DFT results

Q: What does r2SCAN give for hexagonal WO$_3$ (P6/mmm)?
A: The volume is 15.0 Å³ per atom.
As measured, it has a volume of 14.99 Å³/atom (diffraction).

Task: estimate the PBE result for monoclinic cobalt nickel silicide CoNi$_4$Si$_{10}$ (C2/m) (-0.5% biaxial strain parallel to (001)).
Answer: volume 13.2 Å³ per atom

Q: What does optB88-vdW give for trigonal ordered Hg$_{0.125}$Zn$_{0.875}$S$_{0.75}$Te$_{0.25}$ (P3m1)?
A: The volume is 23.6 Å³ per atom.

Q: What does PBE give for cubic Laves phase Zn$_2$Hf?
A: The volume is 16.5 Å³ per atom.
Experimentally, it has a volume of 16.34 Å³/atom (diffraction).

Q: What does PET-OMat-S (machine-learned potential) give for rhombohedral ordered Ta$_{0.5}$Nb$_{0.5}$C (R$\bar{3}$m)?
A: The volume is 11.3 Å³ per atom.

Q: What does PBE give for trigonal hafnium zirconium niobium nitride HfZrNbN$_3$ (P3m1)?
A: The volume is 11.5 Å³ per atom.

Task: estimate the LDA result for α-MoB (-1.2% biaxial strain parallel to (110)).
Answer: volume 9.9 Å³ per atom
Experiment gives unstrained MoB (I41/amd) a volume of 10.23 Å³/atom (diffraction).

Task: estimate the PET-OMat-S (machine-learned potential) result for PdPt4Ni3 (P4mm).
Answer: volume 13.9 Å³ per atom

Q: What does rev-vdW-DF2 give for rhombohedral molybdenum tin sulfide MoSn$_2$S$_6$ (R$\bar{3}$) (uniaxial strain ε = -1.5% along [0001])?
A: The volume is 21.4 Å³ per atom.

Q: What does PBEsol give for rhombohedral ordered Sc$_{0.5}$In$_{0.5}$N (R$\bar{3}$m) (-1.6% biaxial strain parallel to (0001))?
A: The volume is 11.6 Å³ per atom.

Q: What does PBE give for tetragonal aluminum tantalum oxide AlTaO$_4$ (I$\bar{4}$m2) (-1% biaxial strain parallel to (001))?
A: The volume is 11.7 Å³ per atom.
When unstrained AlTaO4 (C2/m) is measured, the volume is 11.73 Å³/atom (diffraction).

Q: What does MACE-MPA-0 (machine-learned potential) give for NaScPBr (R3m)?
A: The volume is 24.2 Å³ per atom.

Q: What does SevenNet-0 (machine-learned potential) give for Cs2FeCdC6N6 (Fm-3m) (-2.4% biaxial strain in the (001) plane)?
A: The volume is 19.2 Å³ per atom.

Q: What does PBE+U give for orthorhombic cesium rubidium manganese oxide Cs$_2$RbMnO$_3$ (P2$_1$2$_1$2$_1$)?
A: The volume is 26.8 Å³ per atom.

Q: What does PBEsol give for Sc2GeSiO7 (Cm)?
A: The volume is 11.9 Å³ per atom.

Task: estimate the LDA result for monoclinic chromium iron boride CrFeB$_8$ (C2/m).
Answer: volume 7.1 Å³ per atom

Task: estimate the PBE result for orthorhombic ordered In$_{0.5}$Al$_{0.5}$As$_{0.75}$P$_{0.25}$ (Fmm2).
Answer: volume 25.6 Å³ per atom

Q: What does r2SCAN+D3(BJ) give for Na4SeSO8 (F222) (-1.2% strain applied along the [100] axis)?
A: The volume is 12.8 Å³ per atom.

Q: What does r2SCAN give for rhombohedral potassium niobium selenide KNbSe$_3$ (R3m)?
A: The volume is 27.7 Å³ per atom.

Task: estimate the PBEsol result for C3Si2 (R3m) (-1% biaxial strain in the (11-20) plane).
Answer: volume 9.5 Å³ per atom

Q: What does PBEsol give for triclinic ordered Sn$_{0.25}$Ge$_{0.25}$Si$_{0.5}$O$_2$ (P1)?
A: The volume is 15.4 Å³ per atom.

Q: What does PET-OMat-S+D3(BJ) (machine-learned potential) give for trigonal ordered Ge$_{0.25}$Si$_{0.75}$C (P3m1) (uniaxial strain ε = -1.5% along [0001])?
A: The volume is 10.5 Å³ per atom.

Task: estimate the PBE result for monoclinic ordered PtNiGe$_{0.25}$Si$_{1.75}$ (Pm) (-2.4% biaxial strain parallel to (001)).
Answer: volume 13.6 Å³ per atom

Task: estimate the PBEsol result for hexagonal YH$_3$O$_3$ (P6$_3$).
Answer: volume 8.3 Å³ per atom
Measurements on YH3O3 (P63/m) find a volume of 8.59 Å³/atom (diffraction).